{"formula": "Na₂ZnWO₅", "sg": "P4/nmm, tetragonal", "xc": "r2SCAN", "calculated band gap [eV]": 3.63}
{"formula": "RhVO4", "sg": "P-421m", "xc": "HSE06", "calculated band gap [eV]": 1.35}
{"formula": "Bi3O4I", "sg": "P4/mmm", "xc": "HSE06", "calculated band gap [eV]": 2.21}
{"formula": "ZrSnSe₃", "sg": "R3̄, rhombohedral", "xc": "HSE06", "calculated band gap [eV]": 0.63, "lab value": "ZrSnSe3 (orthorhombic needle-like phase, Pnma): band gap = 1.07 eV (powder, diffuse reflectance)"}
{"formula": "NbTeSCl₂", "sg": "Cm, monoclinic", "xc": "HSE06", "calculated band gap [eV]": 1.55}
{"formula": "MgIn2Se4", "sg": "P21/m", "case": "start: r²SCAN", "xc": "GW (G0W0 from r2SCAN)", "calculated band gap [eV]": 2.26}
{"formula": "Mn₂FeSe₄", "sg": "I4̄2m, tetragonal", "xc": "r2SCAN", "calculated band gap [eV]": 0.00}
{"formula": "Rb₂PtP₂", "sg": "Cmcm, orthorhombic", "xc": "PBE", "calculated band gap [eV]": 0.00}
{"formula": "Cs₂AgBSe₄", "sg": "P1̄, triclinic", "xc": "HSE06", "calculated band gap [eV]": 2.51}
{"formula": "Lu2SbSe2I5", "sg": "Pm", "xc": "rev-vdW-DF2", "calculated band gap [eV]": 1.00}
{"formula": "IrTeBr", "sg": "P3m1, trigonal", "xc": "DD-r2SCANH with spin-orbit coupling", "calculated band gap [eV]": 1.75}
{"formula": "jadeite (NaAlSi₂O₆)", "sg": "C2/c, monoclinic", "xc": "r2SCAN", "calculated band gap [eV]": 6.35}
{"formula": "K₂LiBaCl₅", "sg": "I4/mcm, tetragonal", "xc": "PBE", "calculated band gap [eV]": 5.26}
{"formula": "vacancy-ordered double perovskite Rb₂PdBr₆", "sg": "Fm3̄m, cubic", "xc": "DD-r2SCANH with spin-orbit coupling", "calculated band gap [eV]": 1.71}
{"formula": "PrAsTe", "sg": "Pnma, orthorhombic", "xc": "HSE06", "remark": "4f levels left out", "calculated band gap [eV]": 0.42}
{"formula": "Fr₃Ra₂SbBr₄", "sg": "R3̄m, rhombohedral", "xc": "HSE06", "calculated band gap [eV]": 1.89}
{"formula": "AgPb₄O₄Cl", "sg": "P4/n, tetragonal", "xc": "r2SCAN+rVV10", "calculated band gap [eV]": 2.49}
{"formula": "KTiCl₃", "sg": "Pnma, orthorhombic", "xc": "r2SCAN+rVV10", "calculated band gap [eV]": 0.86}
{"formula": "CsAlSiS₄", "sg": "I4̄, tetragonal", "xc": "r2SCAN", "calculated band gap [eV]": 4.11}
{"formula": "LaBe₂H₇", "sg": "P2₁/m, monoclinic", "xc": "HSE06", "calculated band gap [eV]": 3.09}
{"formula": "Cs₂Cd₃Te₄", "sg": "Ibam, orthorhombic", "xc": "HSE06", "calculated band gap [eV]": 2.45, "lab value": "band gap = 2.45 eV (single crystal, direct, undoped)"}
{"formula": "TlScS₂", "sg": "P6₃/mmc, hexagonal", "xc": "r2SCAN", "calculated band gap [eV]": 1.20, "lab value": "band gap = 1.51 eV (optical)"}
{"formula": "SrBeSiO4", "sg": "P63", "xc": "HSE06", "calculated band gap [eV]": 6.13}
{"formula": "LaRhIn₅", "sg": "P4/mmm, tetragonal", "xc": "PBE", "calculated band gap [eV]": 0.00, "lab value": "band gap = 0 eV (a metal, no gap)"}
{"formula": "PbSbO2Br", "sg": "Cmcm", "xc": "r2SCANh", "calculated band gap [eV]": 2.93, "lab value": "PbSbO2Br (alloy, I4/mmm): band gap = 2.67 eV (UV/Vis diffuse reflectance)"}
{"formula": "CsAgCl₂", "sg": "I4/mcm, tetragonal", "xc": "r2SCAN", "calculated band gap [eV]": 2.64, "lab value": "CsAgCl2 (Cmcm): optical gap = 4.38 eV (powder, indirect, microcrystals grown with NaCl additive (Na/Ag = 0.5), Tauc plot)"}
{"formula": "RaZrS3", "sg": "Pm-3m", "xc": "HSE06", "calculated band gap [eV]": 1.28}
{"formula": "Mn₄FeIr", "sg": "Amm2, orthorhombic", "xc": "r2SCAN", "calculated band gap [eV]": 0.00}
{"formula": "AgGeI3", "sg": "P3m1", "xc": "HSE06", "calculated band gap [eV]": 1.19}
{"formula": "LiClO4", "sg": "P-1", "xc": "r2SCAN+rVV10", "calculated band gap [eV]": 6.96}
{"formula": "Na₂(OH)₂·H₂O", "sg": "Amm2, orthorhombic", "xc": "HSE06", "calculated band gap [eV]": 5.38}
{"formula": "GeF₄", "sg": "I4̄3m, cubic", "xc": "HSE06", "calculated band gap [eV]": 8.01}